Crystal	Space group	measured	Method	Result
lithium fluoride	P63/mmc	LiF (Fm-3m): volume = 8.17 Å³/atom (diffraction)	DFT-HSE06	volume 8.1 Å³ per atom
LaBiS3	P21/m	-	HSE06+D3	calculated band gap 1.88 eV
K4Ru2OCl10	I4/mmm	-	r²SCAN+rVV10	formation energy -1.61 eV per atom
Ge2AsS2	R3m	-	DFT-PBE	formation energy -0.17 eV per atom
NaUN2	P63/mmc	-	DFT-r2SCAN	largest atomic moment 0.93 μB; magnetisation 0.00 T; lead of parallel spins over the best other order -11 meV per magnetic atom
antimony telluride iodide	C2/m	volume = 34.63 Å³/atom (diffraction)	r²SCAN+D4	volume 36.3 Å³ per atom
Zr3Cu4Cd	P4/mmm	-	DFT-r2SCAN	bulk modulus 122 GPa
CoAsO4	P3121	-	r²SCAN+U	calculated least direct gap 1.76 eV